[DFT-PBEsol] InGaN2 (space group R3m), +0.75% biaxial strain in the (0001) plane: volume per atom = 13.6 Å^3/atom
[CHGNet 0.3.0 (machine-learned potential)] tetragonal magnesium zirconium osmium carbide MgZrOs₂C₄ (space group No. 99): volume per atom = 12.2 Å^3/atom
[DFT-PBEsol] vacancy-ordered double perovskite cesium hexachloroplatinate, uniaxial strain ∥ [111]: -0.5%: volume per atom = 29.4 Å^3/atom; vs experiment: unstrained Cs2PtCl6 (Fm-3m): volume 29.35 Å³/atom (diffraction)
[AM05] tetragonal Li₂Sn₅ intermetallic (space group No. 127): volume per atom = 23.3 Å^3/atom; vs experiment: volume 23.56 Å³/atom (diffraction)